crystal	symmetry	method	formation energy [eV/atom]	experimental value
HfRh	Pm-3m	PBE+D3	-0.82	formation enthalpy = -191.6 kJ/mol (experimental value quoted from Topor and Kleppa)